First-principles data

Task: estimate the r²SCAN result for orthorhombic Ti4Ni3Pd9 [Amm2].
Answer: bulk modulus 200 GPa

Task: estimate the r²SCAN result for triclinic Bi2Sb3As3O12 [P-1].
Answer: bulk modulus 24 GPa

Q: What does r²SCAN give for rhombohedral WP8O14 [R-3m]?
A: The bulk modulus is 41 GPa.

Q: What does r2SCAN+rVV10 give for hexagonal Rb2Zr3Pd9P7 [P-6]?
A: The bulk modulus is 114 GPa.

Task: estimate the r2SCAN+rVV10 result for trigonal Bi2VSbO6(SeO4)2 [P-31c].
Answer: bulk modulus 58 GPa

Task: estimate the r²SCAN result for TiP-type HfAs [P6_3/mmc].
Answer: bulk modulus 135 GPa

Task: estimate the PBEsol result for trigonal Zr2SbN2 [P-3m1].
Answer: bulk modulus 132 GPa

Task: estimate the PBEsol result for Ba26TmO26N [Fm-3m].
Answer: bulk modulus 78 GPa

Q: What does r2SCAN+rVV10 give for La3BiS3 [P213]?
A: The bulk modulus is 60 GPa.

Task: estimate the r²SCAN result for orthorhombic ordered Na2CuSb0.5P0.5 [Amm2].
Answer: bulk modulus 32 GPa

Task: estimate the r²SCAN result for rhombohedral Ag8Ru8O27 [R3m].
Answer: bulk modulus 151 GPa

Q: What does r²SCAN give for monoclinic CaHf4N6 [P2/m]?
A: The bulk modulus is 158 GPa.

Q: What does r2SCAN+rVV10 give for Ca3Cu2O4Cl2 [I4/mmm]?
A: The bulk modulus is 84 GPa.

Task: estimate the r²SCAN result for monoclinic ScHfTi2N4 [C2/m].
Answer: bulk modulus 262 GPa

Q: What does r2SCAN+U give for monoclinic LiVO2 [C2/m]?
A: The bulk modulus is 129 GPa.

Task: estimate the r2SCAN+rVV10 result for orthorhombic Np2Te3 [Pnma].
Answer: bulk modulus 52 GPa

Q: What does r2SCAN+U give for rhombohedral Fe7O9F3 [R3]?
A: The bulk modulus is 144 GPa.

Q: What does r²SCAN give for trigonal BiInTeO6 [P-31c]?
A: The bulk modulus is 138 GPa.

Task: estimate the r²SCAN result for orthorhombic HfTeO4 [Pna2_1].
Answer: bulk modulus 95 GPa

Q: What does r2SCAN+U give for monoclinic Ti3WO9 [C2]?
A: The bulk modulus is 168 GPa.

Task: estimate the r2SCAN+U result for monoclinic Mn2Si(P2O7)2 [C2/c].
Answer: bulk modulus 60 GPa

Task: estimate the r²SCAN result for tetragonal CsTb7Ni4Cu12Si14As2 [P4/mmm].
Answer: bulk modulus 96 GPa

Task: estimate the r²SCAN result for rhombohedral Ca7Zn8Os(CO3)16 [R-3].
Answer: bulk modulus 110 GPa

Q: What does PBEsol give for SrGeO3 [Ia-3]?
A: The bulk modulus is 116 GPa.
When SrGeO3 (Pm-3m) is measured, the bulk modulus is 203 GPa (powder, synchrotron X-ray diffraction at 22-55 GPa).